Ni2MnIn [Fm-3m] by DFT-PBE → density of states within about 0.4 eV of the Fermi level 0.694 states/eV per atom, spin polarisation near the Fermi level -29.33 %, largest spin moment on one atom 3.582 μB [measured: ordered moment = 3.7 μB (for Mn, 15 K, XMCD)]
ordered Zr0.5Ti0.5O2 [Pmmm, no. 47], +2% uniaxial strain parallel to [001] by GLLB-SC → hole mass (harmonic mean over directions) 2.927 m_e
CuGaS2 [P63/mmc, no. 194] by MS2 (remark: doubtful: it includes the strain energy of another functional's geometry) → formation energy -0.37 eV/atom
ZrO2 [P42/nmc] by optB88-vdW → elastic constant C33 276.7 GPa, elastic constant C44 19.41 GPa, Poisson's ratio (Hill average) 0.345, longitudinal speed of sound in a polycrystal 6.546 km/s, transverse speed of sound in a polycrystal 3.188 km/s, elastic Debye temperature 472.2 K [measured: Poisson's ratio = 0.31 (298 K, partially stabilised with 3 mol% Y2O3); ZrO2 (phase not stated): longitudinal speed of sound = 7020 m/s, or 7.02 km/s (ceramic, sample density 5.70 g/cm3), transverse speed of sound = 3660 m/s (ceramic, sample density 5.70 g/cm3)]
Al3PAsSb [P3m1, no. 156] by r²SCAN+rVV10 → volume 24.0 Å³/atom
LiCuGa2S4 [Ama2, no. 40] by DFT-PBEsol → density 3.737 g/cm³, lattice constant a 7.504 Å, lattice constant b 7.561 Å, lattice constant c 10.59 Å
CoPt2RuSi4 [Pm] by DFT (LDA) → density of states within about 0.2 eV of the Fermi level 0.298 states/eV per atom, largest spin moment on one atom 0.000 μB
CoFe [Imma, no. 74] by EAM (force field) → volume 11.4 Å³/atom [measured: CoFe (Pm-3m): volume = 11.66 Å³/atom (diffraction)]
Cd3GeO4 [Cm, no. 8] by DFT (LDA) (remark: doubtful: it includes the strain energy of another functional's geometry) → formation energy -1.15 eV/atom
RuIrO3 [R3c] by PET-OMat-S (machine-learned potential) (remark: doubtful: it relaxed to a cell whose proportions differ from the given one's by over 8%) → volume 11.0 Å³/atom
Mg2Zn3S4Se [R3m], +4.5% biaxial strain in the (0001) plane by DFT-PBEsol → volume 22.3 Å³/atom
ordered AlP0.75As0.25 [Amm2, no. 38] by DFT-PBEsol → electron effective mass 0.30 m_e
α-Bi2SeO5, (100) in-plane biaxial strain of -1.5% by DFT (LDA) (remark: doubtful) → electron effective mass 0.70 m_e
ordered HfSn0.5Si0.5O4 [Cmm2, no. 35] by HSE06@PBE → computed smallest direct gap 4.517 eV
In3GaAl2N6 [Cm, no. 8], (001) in-plane biaxial strain of +2.4% by DFT-PBEsol → lattice constant a 12.53 Å, lattice constant b 3.397 Å, lattice constant c 7.797 Å, density 5.726 g/cm³, mean distance to the nearest neighbour 1.996 Å, shortest distance from In to its first shell of neighbours 2.102 Å
ordered Li9Si1.5Ge2.5 [P3m1, no. 156] by DFT-PBE → volume 15.5 Å³/atom